DFT results

Crystal & Symmetry & System & Theory & Remark & Result & expt. \\
\hline
Cd4CuGaO6 & P2/m & - & DFT (PBE) & - & volume 12.3 A^3/atom & - \\
tetragonal Ta$_{5}$Si$_{3}$ & - & under biaxial strain of -1% in the (110) plane & r2SCAN meta-GGA & - & volume 15.6 A^3/atom & unstrained Ta5Si3 (I4/mcm): volume = 15.76 Å³/atom (diffraction) \\
cubic NaTaO$_{3}$ & #221 & under biaxial strain of +1% in the (001) plane & SevenNet-0 (machine-learned potential) & without LO-TO splitting & top zone-centre optical mode 551 1/cm & - \\
Sc2Ge2Te5 & P-3m1 & - & HSE06 hybrid DFT & - & calculated energy band gap 1.04 eV & - \\
BaCaZr$_{2}$O$_{6}$ & #121 & - & r2SCAN meta-GGA & - & density ρ 5.424 g/cm3; average distance from each atom to its closest neighbor 2.203 angstrom; lattice parameter a 5.769 angstrom; lattice parameter c 8.387 angstrom; Ca-site bond length averaged over the 8 nearest neighbours 2.676 angstrom & - \\
rock-salt SnAs & - & at 3 gigapascals & MACE-MPA-0 (machine-learned potential) & - & volume 23.0 A^3/atom & - \\
BaCaTiNbO$_{6}$ & #99 & - & AM05 & - & Fermi-level density of states 0.216 states/eV per atom & - \\
Ga2PCl & P3m1 & - & DFT-LDA & - & volume 24.8 A^3/atom & - \\
Nb$_{4}$AlTe$_{8}$ & #216 & under biaxial strain of +3% in the (111) plane & DFT (PBEsol) & - & density of states N(E) averaged over approximately E$_{F}$ ± 0.4 eV 0.540 states/eV per atom; strain energy 14.01 meV atom⁻¹; average in-plane normal stress (+ tensile, − compressive) 3.144 GPa & - \\
RbAu & #221 & +2.25% biaxial strain parallel to (001), zero out-of-plane strain & r2SCAN meta-GGA & - & average ε$_{∞}$ 4.768 & - \\
BiTeCl & #186 & - & PBE+D3(BJ) & - & calculated lowest direct band-gap energy E$_{dir}$ 1.210 eV & band gap = 0.77 eV (an absorption edge that doping may raise slightly, at 5 K, by infrared transmission, on thin flakes) \\
Ta$_{3}$CN$_{2}$ & #38 & - & DFT (PBEsol) & - & formation energy from the elements -1.02 eV/atom & - \\
FeMo2 & P-3m1 & P-3m1 order with 50% unlike pairs & r2SCAN+rVV10 & - & net magnetization 0.90 μB/atom & - \\
Pb2SSe & R-3m & started as Cm & r2SCAN meta-GGA & - & volume 28.0 A^3/atom & - \\
CoRu3Si4 & Pm & +0.75% uniaxial strain along [100] & DFT (PBE) & - & net magnetization 0.06 μB/atom & - \\
ReCl$_{6}$ & #148 & - & r2SCAN+rVV10 & - & density of states N(E) averaged over approximately E$_{F}$ ± 0.2 eV 0.507 states/eV per atom; spin polarization near the Fermi level 99.90 %; maximum local spin moment 0.926 μ_B & - \\
Rb$_{2}$NaYF$_{6}$ & #225 & in the Cs$_{2}$NaYF$_{6}$ lattice & HSE06@PBE & - & calculated energy band gap 8.34 eV & - \\
TiWO$_{5}$ & #31 & under biaxial strain of +0.5% in the (010) plane & DFT (PBEsol) & - & strain energy 0.671 meV atom⁻¹; average in-plane normal stress (+ tensile, − compressive) 1.944 GPa & - \\
InGaPAs & #115 & +1.5% biaxial strain parallel to (001), zero out-of-plane strain & PBE0@PBE & - & calculated energy band gap 1.64 eV & - \\
NaW$_{2}$S$_{4}$ & #10 & - & r2SCAN meta-GGA & - & volume 19.4 A^3/atom & - \\
Sc$_{5}$In$_{2}$N$_{7}$ & #166 & under biaxial strain of +0.75% in the (0001) plane & DFT (PBE) & - & strain component in the direction normal to (0001) -0.359 % & - \\
Sn3MgO4 & - & sheet, -0.75% biaxial strain in its plane & DFT (PBEsol) & doubtful & electron affinity 2.14 eV & - \\
CoPt$_{3}$Cu$_{3}$ & #44 & under biaxial strain of +0.75% in the (001) plane & EAM (force field) & - & volume 13.0 A^3/atom & - \\
Sr$_{2}$SnTiO$_{6}$ & #25 & - & LAK & - & volume 13.0 A^3/atom & - \\
W$_{3}$Mo & #2 & - & DFT (PBEsol) & - & density ρ 17.23 g/cm3; average distance from each atom to its closest neighbor 2.724 angstrom; lattice parameter a 5.223 angstrom; lattice constant b 5.223 angstrom; lattice parameter c 5.450 angstrom & - \\
PdCuAl$_{4}$ & #123 & - & vdW-DF & - & density of states N(E) averaged over approximately E$_{F}$ ± 0.2 eV 0.340 states/eV per atom & - \\
GdInN$_{2}$ & #166 & under biaxial strain of +1% in the (0001) plane & DFT (PBE) & - & strain component in the direction normal to (0001) -0.628 % & - \\
Pb2RuSnO6 & P4/mmm & - & DFT (PBE) & - & formation energy from the elements -1.09 eV/atom & - \\
MgCrBO$_{4}$ & #37 & - & r2SCAN meta-GGA & - & maximum local spin moment 2.750 μ_B & - \\
HfZrC$_{2}$ & #123 & - & WC & - & density of states N(E) averaged over approximately E$_{F}$ ± 0.2 eV 0.145 states/eV per atom & - \\
WSSe & - & two-dimensional (2D) nanosheet & revPBE & doubtful & valence band maximum below the vacuum level 5.71 eV & - \\
Pt2NiAg2Cu7 & Pmm2 & - & PW91 & - & density of states N(E) averaged over approximately E$_{F}$ ± 0.4 eV 0.454 states/eV per atom & - \\